First-principles data

Calculations on Ga2Al2SiO8 (Cm, #8) ((001) plane strained biaxially by +1.5%, remaining dimensions unchanged) with LDA yield a mean electron mass of 0.35 m_e.
With r²SCAN, we obtain for a two-dimensional (2D) nanosheet of MoZrTaTe6 (remark: doubtful) a work function of 4.67 eV.
Calculations on antimony telluride (R-3m, #166) (+1.5% axial strain in the [11-20] direction) with PET-OMAD-S+D3(BJ) (machine-learned potential) (remark: without LO-TO splitting) yield a top optical phonon of 161 cm-1. In the lab, unstrained Sb2Te3 (R-3m) shows a highest zone-centre phonon of 166.4 cm⁻¹ (Raman).
With PBE+D3(BJ), we obtain for W4As3Te2I3 (Pm, #6) (using the W4As3Te2Br3 cell parameters) (remark: doubtful) a mean distance from the I site to its 3 nearest neighbours of 2.833 Å.
With GGA-PBEsol, we obtain for willemite-II silicon nitride (under biaxial strain of -0.5% in the (001) plane) a density of 3.481 g/cm³, a mean distance to the nearest neighbour of 1.744 Å, a shortest distance from Si to its first shell of neighbours of 1.744 Å, a longest distance from Si to its first shell of neighbours of 1.745 Å and a strain normal to the (001) plane of 0.549 %. Experiment gives unstrained Si3N4 (phase not stated) a density of 3.1 g/cm³ (bulk).
Calculations on CoNiAl2 (Pmmm, #47) with GGA-PBE yield a volume of 11.9 Å³/atom.
With MACE-MPA-0 (machine-learned potential), we obtain for GeSiO4 (P312, #149) an energy relative to the P63 order of -2.337 meV/atom.
Calculations on a two-dimensional (2D) nanosheet of GeSb2S4 (using the GeSb2Se4 cell parameters) with rev-vdW-DF2 yield a mean distance to the nearest neighbour of 2.688 Å, a height between the outermost atoms of 9.654 Å and a mean distance from the S site to its first shell of neighbours of 2.756 Å.